First-principles data

Si2GeSn in #166 by r²SCAN => formation enthalpy 0.1 eV per atom
Pb4CdSe2Te3 in #160 by PET-OMat-S (machine-learned potential) => elastic constant C44 15.28 GPa, ν (Hill average) 0.356, longitudinal sound velocity vl (polycrystalline) 2.799 km s⁻¹, speed of sound (shear waves, polycrystal) 1.322 km s⁻¹, Debye characteristic temperature from elastic data 139.7 K
NaAgF6 in R-3m, at 1.5 GPa by HSE06 (remark: doubtful: two programs disagree under PBEsol) => theoretical direct gap Eg,dir 3.582 eV
ZnAlAsTe in #160 by PBEsol (remark: without LO-TO splitting) => top zone-centre optical mode 336 1/cm
KLaSn2O6 in #44, constrained to the KLaTi2O6 lattice by RS-DDH => theoretical direct gap Eg,dir 5.608 eV
ZnSc2GeN4 in #6 by PET-MAD-S 1.6 (machine-learned potential) => lowest zone-centre optic mode frequency (negative when imaginary) 120.1 1/cm
KGaSi in P63/mmc by BEEF-vdW => formation enthalpy -0.1 eV per atom
Ag2AlBS4 in #82, -1.5% isotropic strain within the (001) plane by PBEsol => theoretical direct gap Eg,dir 2.200 eV
PtAu2Zn in I-4m2 by r²SCAN => volume 16 Å3/atom
Ga4As3Sb in #38 by LDA => volume 24 Å3/atom
Li4SrSb2 in #166, sheared by +4.5% between the [1-100] and [0001] axes by rev-vdW-DF2 => total energy per atom referenced to zero strain 2.897 meV atom⁻¹, τ 0.868 GPa
Ba3CaZn4Ge4 in #12 by r²SCAN => DOS within ~0.4 eV of EF 0.247 states/eV per atom, frequency of the highest optical mode at Γ in the computed cell 211.0 1/cm, ΔH_mix relative to BaZnGe (P63/mmc) and CaZnGe (P63/mmc) 19.11 meV atom⁻¹
TaIrAu in Imm2 by r²SCAN => volume 16 Å3/atom
Ti2IrSi2 in #127 by MS-B86bl => theoretical band gap Eg 0.0 eV
Y2ZnIn in #38 by HSE06 => volume 26 Å3/atom
ScTe in #187 by rev-vdW-DF2 => resistivity–mean free path product in the basal plane 11.52 10⁻¹⁶ Ω m², ρ × λ parallel to the c axis 13.85 10⁻¹⁶ Ω m²
ZrTiTa4Mo6 in C2/m by PBEsol (remark: without LO-TO splitting) => top zone-centre optical mode 255 1/cm
TiN in #194 by r²SCAN => B0 238 GPa [measured: TiN (Fm-3m): bulk modulus = 270 GPa (polycrystal, 298 K)]
In5AlP6 in #156 by mTASK => hole eff. mass (directional harmonic avg.) 0.307 m_0
MoNiRu in #187 by SevenNet-0 (machine-learned potential) => lowest zone-centre optic mode frequency (negative when imaginary) -81.91 1/cm
BePbCd2S4 in #121 by PBEsol => formation enthalpy -0.6 eV per atom
γ-InSe in R3m by rev-vdW-DF2 => lowest zone-centre optic mode frequency (negative when imaginary) 38.38 1/cm, average lattice thermal conductivity at 300 K 6.614 W/(m·K), phonon thermal conductivity perpendicular to the c-axis at 300 K 9.147 W/(m·K), c-axis lattice thermal conductivity at 300 K 1.548 W/(m·K), Tr(κL)/3 at 300 K with zero isotopic mass variance 6.734 W/(m·K) [measured: thermal conductivity = 1.74 W/(m K) (γ, along c), thermal conductivity = 8.5 W/(m K) (γ, in the basal plane), thermal conductivity = 0.76 W/(m K) (along c, 295 K, time-domain thermoreflectance)]
Y2MoO6 in I-42m by TM => formation enthalpy -3.0 eV per atom
Ti2FeIr2PdAl2 in #115, +2% isotropic strain within the (001) plane by MN15-L => net spin moment 0.2 Bohr magnetons per atom
CaOBr in C2/m by rVV10 => hole eff. mass (directional harmonic avg.) 1.083 m_0
Ga2SeTe2 in #9, -1% isotropic strain within the (010) plane by PBEsol (remark: doubtful) => total (electronic + ionic) dielectric constant 14
CoSn2 in #140, +3% [110] uniaxial strain, lateral dimensions fixed by PBEsol => DOS within ~0.2 eV of EF 0.507 states/eV per atom, total energy per atom referenced to zero strain 10.32 meV atom⁻¹, uniaxial stress (+ tensile, − compressive) 5.949 GPa
MgGa2SiSb4 in #121 by r2SCAN+D3(BJ)-ATM => volume 29 Å3/atom
IrCu4Al3 in #156 by PBEsol => DOS within ~0.2 eV of EF 0.355 states/eV per atom, polycrystalline shear modulus in the Voigt-Reuss-Hill approximation 51.81 GPa, polycrystalline Young's modulus (Hill) 139.1 GPa, elastic constant C11 226.0 GPa, elastic constant C12 111.1 GPa, elastic constant C13 99.32 GPa
RbNaSn2Cl6 in R3, on the lattice of KNaSn2Cl6 by B3PW91 => theoretical band gap Eg 4.3 eV
LaTaO4 in #13 by r²SCAN => polycrystalline shear modulus in the Voigt-Reuss-Hill approximation 63.48 GPa, polycrystalline Young's modulus (Hill) 166.4 GPa, ν (Hill average) 0.311, longitudinal sound velocity vl (polycrystalline) 5.484 km s⁻¹, speed of sound (shear waves, polycrystal) 2.873 km s⁻¹
ZnV2O6 in Amm2, at 8 GPa by PBEsol => theoretical direct gap Eg,dir 1.473 eV [measured: ZnV2O6 (C2/m) at ambient pressure: smallest direct gap = 2.6 eV (powder, diffuse reflectance)]